Simulation summary

In the lab, unstrained ScAuGe (P63mc) shows a resistivity of 60 μΩ cm (polycrystal, 300 K).
Task: estimate the PBEsol result for hexagonal ScAuGe (P63mc, no. 186) ((0001) biaxial strain, ε_∥ = -4.5%, ε_⊥ = 0) (remark: doubtful).
Answer: basal-plane ρ_e-ph at room temperature 47.22 μΩ-cm, ρ_ph(300 K) along c 123.2 μΩ-cm, electron-phonon coupling constant λ 0.675 and electron MFP at room temperature 46.12 nm

Task: estimate the PBEsol result for tetragonal Hf2Au (I4/mmm, no. 139) (+0.8% (001) biaxial strain).
Answer: basal-plane ρ_e-ph at room temperature 29.81 μΩ-cm, ρ_ph(300 K) along c 31.79 μΩ-cm, electron-phonon coupling constant λ 0.345 and electron MFP at room temperature 7.644 nm

When unstrained Al (Fm-3m) is measured, the resistivity is 2.8 μΩ cm (293 K) and the electron–phonon coupling constant is 0.4.
Task: estimate the r2SCAN result for alpha-Al (-0.75% (001) biaxial strain) (remark: doubtful: the k-mesh, or the interpolation on it, may be too coarse).
Answer: basal-plane ρ_e-ph at room temperature 2.032 μΩ-cm, ρ_ph(300 K) along c 2.021 μΩ-cm, electron-phonon coupling constant λ 0.359 and electron MFP at room temperature 28.70 nm

As measured, TaB2 (P6/mmm) at ambient pressure has a resistivity of 14 μΩ cm (298 K, probably sintered sample) and a resistivity of 14 μΩ cm (295 K, handbook value).
Q: What does r2SCAN give for hexagonal TaB2 (external pressure of 4 GPa)?
A: The basal-plane ρ_e-ph at room temperature is 10.47 μΩ-cm, the ρ_ph(300 K) along c is 10.42 μΩ-cm, the electron-phonon coupling constant λ is 1.014 and the electron MFP at room temperature is 6.114 nm.

Q: What does PBEsol give for rock salt YS (-1.6% (001) biaxial strain)?
A: The basal-plane ρ_e-ph at room temperature is 15.89 μΩ-cm, the ρ_ph(300 K) along c is 19.43 μΩ-cm, the electron-phonon coupling constant λ is 0.568 and the electron MFP at room temperature is 5.786 nm.

Task: estimate the PBEsol result for hexagonal TiTa2N3 (P-6m2, no. 187).
Answer: basal-plane ρ_e-ph at room temperature 20.80 μΩ-cm, ρ_ph(300 K) along c 106.7 μΩ-cm, electron-phonon coupling constant λ 0.305 and electron MFP at room temperature 7.862 nm

In experiments on TaAl3 (I4/mmm), the resistivity is 141.9 μΩ cm.
Task: estimate the r2SCAN result for D022 TaAl3 (I4/mmm) (remark: doubtful).
Answer: basal-plane ρ_e-ph at room temperature 22.66 μΩ-cm, ρ_ph(300 K) along c 23.72 μΩ-cm, electron-phonon coupling constant λ 0.107 and electron MFP at room temperature 34.14 nm

Experimentally, Hf (P63/mmc) has a resistivity of 32 μΩ cm (hexagonal, single crystal, in the basal plane, 273 K), a resistivity of 32.7 μΩ cm (hexagonal, single crystal, along c, 273 K) and an electron–phonon coupling constant of 0.34 (by McMillan's formula, from Tc and Debye temperature, mu* = 0.13).
Task: estimate the r2SCAN result for hcp Hf (P63/mmc, no. 194).
Answer: basal-plane ρ_e-ph at room temperature 27.86 μΩ-cm, ρ_ph(300 K) along c 26.44 μΩ-cm, electron-phonon coupling constant λ 0.384 and electron MFP at room temperature 5.524 nm

Q: What does PBEsol give for HfRh3 (Pm-3m) (-3.6% biaxial strain in the (001) plane)?
A: The basal-plane ρ_e-ph at room temperature is 10.14 μΩ-cm, the ρ_ph(300 K) along c is 11.29 μΩ-cm, the electron-phonon coupling constant λ is 0.368 and the electron MFP at room temperature is 7.894 nm.

Task: estimate the PBEsol result for L11 PtCu (R-3m, no. 166) (external pressure of 20 GPa).
Answer: basal-plane ρ_e-ph at room temperature 2.101 μΩ-cm, ρ_ph(300 K) along c 3.848 μΩ-cm, electron-phonon coupling constant λ 0.124 and electron MFP at room temperature 34.56 nm

Task: estimate the PBEsol result for C15 TaV2 (+1% (001) biaxial strain).
Answer: basal-plane ρ_e-ph at room temperature 90.05 μΩ-cm, ρ_ph(300 K) along c 82.71 μΩ-cm, electron-phonon coupling constant λ 0.888 and electron MFP at room temperature 1.650 nm

In the lab, unstrained Ir (Fm-3m) shows a resistivity of 5.3 μΩ cm (298 K, near room temperature), a resistivity of 5.3 μΩ cm (293 K) and an electron–phonon coupling constant of 0.34 (by McMillan's formula, inverted McMillan formula from Tc and the Debye temperature).
Q: What does r2SCAN give for fcc Ir (+3% (001) biaxial strain)?
A: The basal-plane ρ_e-ph at room temperature is 6.149 μΩ-cm, the ρ_ph(300 K) along c is 6.579 μΩ-cm, the electron-phonon coupling constant λ is 0.527 and the electron MFP at room temperature is 6.549 nm.